Crystal; Space group; Case; Method; Remark; Result; measured
Ba3Au8Sn3; P-1, triclinic; Al_Sn (5-fold site), on 1 of 6 sublattice sites; hybrid DFT (HSE06); -; electronic density of states near the Fermi level (within about 0.4 eV) 0.349 states/eV per atom; -
Mg2YSi2; P2/m, monoclinic; As_Si, on 1 of 12 sublattice sites; hybrid DFT (HSE06); -; electronic density of states near the Fermi level (within about 0.4 eV) 0.264 states/eV per atom; -
Cd6NiPtAu4; I4/mmm, tetragonal; -; DFT (r2SCAN); -; "electronic density of states near the Fermi level (within about 0.4 eV) 0.337 states/eV per atom; Cd3PtAu2–Cd3NiAu2 mixing energy (P4/mmm endmembers as reference) -0.706 meV per atom"; -
Sr3Pt4Zn4; C2/m, monoclinic; In_Zn (4-fold site), on 1 of 12 sublattice sites; DFT-PBEsol; -; electronic density of states near the Fermi level (within about 0.4 eV) 0.375 states/eV per atom; -
orthorhombic Cu2GeSe3; Imm2, orthorhombic; S_Se (next to 3 Cu and 1 Ge), on 1 of 15 sublattice sites; DFT (r2SCAN); -; electronic density of states near the Fermi level (within about 0.4 eV) 0.161 states/eV per atom; -
Si4CGe3; P-4m2, tetragonal; V_C[0], supercell of 64 atoms; GFN1-xTB (tight binding); -; electronic density of states near the Fermi level (within about 0.4 eV) 0.163 states/eV per atom; -
Nb2W3Mo2; R-3m, rhombohedral; Mo_Nb[0], supercell of 28 atoms; DFT-PBEsol; -; electronic density of states near the Fermi level (within about 0.4 eV) 0.465 states/eV per atom; -
Mg4PbP2As2; P4/mmm, tetragonal; Ge_As (4-fold site), on 1 of 8 sublattice sites; DFT (r2SCAN); -; electronic density of states near the Fermi level (within about 0.4 eV) 0.422 states/eV per atom; -
WMo5N3; P3m1, trigonal; V_W[0], supercell of 36 atoms; OFR2; -; electronic density of states near the Fermi level (within about 0.4 eV) 0.583 states/eV per atom; -
La2Rh3PtP4; C222, orthorhombic; Au_Rh (4-fold site), on 1 of 9 sublattice sites; DFT (r2SCAN); -; electronic density of states near the Fermi level (within about 0.4 eV) 0.388 states/eV per atom; -
MoRuCoSi3; R3m, rhombohedral; As_Si (next to 4 Co and 6 Si), on 1 of 18 sublattice sites; DFT (LDA); -; electronic density of states near the Fermi level (within about 0.4 eV) 0.373 states/eV per atom; -
Mg3Au2In; Pmc21; neutral In vacancy, 24-atom cell; r2SCAN+rVV10; -; electronic density of states near the Fermi level (within about 0.4 eV) 0.313 states/eV per atom; -
LaRh4Ge2; P42/mnm, tetragonal; -; DFT (r2SCAN); -; electronic density of states near the Fermi level (within about 0.4 eV) 0.654 states/eV per atom; -
Sc2WRh9; P4/mmm; Mo substituting for W, 1 in 4; DFT (LDA); -; electronic density of states near the Fermi level (within about 0.4 eV) 0.905 states/eV per atom; -
TiMoAl6; P4/mmm; Hg substituting for Al (next to 8 Al and 4 Ti), 1 in 24; DFT (r2SCAN); -; electronic density of states near the Fermi level (within about 0.4 eV) 0.305 states/eV per atom; -
FePtPd3Ni3; P-4m2, tetragonal; -; DFT (r2SCAN); -; "electronic density of states near the Fermi level (within about 0.4 eV) 0.922 states/eV per atom; spin polarization near EF -65.58 %; largest on-site spin moment 3.435 μ_B"; -
ordered HfSe1.25Te0.75; P3m1, trigonal; -; OFR2; doubtful: the average over energy may be far from the value at the Fermi level itself, and can even change the other way; electronic density of states near the Fermi level (within about 0.4 eV) 0.197 states/eV per atom; -
LaV2Si2C; P4/mmm, tetragonal; v_V[0], supercell of 24 atoms; MS1; doubtful: the cells may be in different spin or electronic states, so their differences needn't come from the stated change; electronic density of states near the Fermi level (within about 0.4 eV) 0.412 states/eV per atom; -
EuCu2Ge2; Fmmm, orthorhombic; -; DFT-PBEsol; -; "electronic density of states near the Fermi level (within about 0.4 eV) 1.549 states/eV per atom; spin polarization near EF 79.80 %; largest on-site spin moment 6.441 μ_B"; EuCu2Ge2 (I4/mmm): ordered moment 6.7 μB (polycrystal, for Eu, 5 K, neutron powder diffraction)
SnSi5CGe5; Pmm2, orthorhombic; V_Sn[0], supercell of 48 atoms; hybrid DFT (HSE06); -; electronic density of states near the Fermi level (within about 0.4 eV) 0.069 states/eV per atom; -
δ-Pd2Al3; P-3m1; Nb substituting for Pd, 1 in 18; HISS; -; electronic density of states near the Fermi level (within about 0.4 eV) 0.247 states/eV per atom; -
Y6Te3Se2; C2/m, monoclinic; P_Se, on 1 of 6 sublattice sites; optPBE-vdW; -; electronic density of states near the Fermi level (within about 0.4 eV) 0.637 states/eV per atom; -
W3Mo3Al2; R32; -; DFT-PBEsol; -; electronic density of states near the Fermi level (within about 0.4 eV) 0.399 states/eV per atom; -
ordered WGe0.2Si1.8; I4mm, tetragonal; -; DFT (LDA); -; electronic density of states near the Fermi level (within about 0.4 eV) 0.141 states/eV per atom; -
YRh2Sn; P63/mmc; In substituting for Sn, 1 in 8; r2SCAN+SOC; -; electronic density of states near the Fermi level (within about 0.4 eV) 0.709 states/eV per atom; -
CrNi5Cu2; I4/mmm, tetragonal; Co_Cr, on 1 of 4 sublattice sites; DFT-PBEsol; doubtful; "electronic density of states near the Fermi level (within about 0.4 eV) 1.218 states/eV per atom; spin polarization near EF -6.58 %; net spin magnetic moment per cell 5.494 μ_B; largest on-site spin moment 1.750 μ_B"; -
Mo4Ni3; Cmmm, orthorhombic; Fe_Mo (15-fold site), on 1 of 16 sublattice sites; DFT (LDA); doubtful: the cells may be in different spin or electronic states, so their differences needn't come from the stated change; electronic density of states near the Fermi level (within about 0.4 eV) 1.146 states/eV per atom; -
Sc4BiTeS2; Pmmm; -; DFT-PBEsol; -; electronic density of states near the Fermi level (within about 0.4 eV) 0.588 states/eV per atom; -
MgCuO2; Cmme, orthorhombic; Au_Cu, on 1 of 8 sublattice sites; vdW-DF-cx; -; electronic density of states near the Fermi level (within about 0.4 eV) 0.253 states/eV per atom; -
Y2Rh3PdIn2; P3m1, trigonal; -; r2SCAN-L; -; electronic density of states near the Fermi level (within about 0.4 eV) 0.611 states/eV per atom; -
MgLaPtGe2; I-4m2, tetragonal; V_La[0], supercell of 25 atoms; DFT (r2SCAN); -; electronic density of states near the Fermi level (within about 0.4 eV) 0.305 states/eV per atom; -
Ru2CoCu; P-6m2, hexagonal; Ru_Cu[0], supercell of 36 atoms; DFT (r2SCAN); -; "electronic density of states near the Fermi level (within about 0.4 eV) 0.976 states/eV per atom; spin polarization near EF 13.04 %; largest on-site spin moment 1.982 μ_B"; -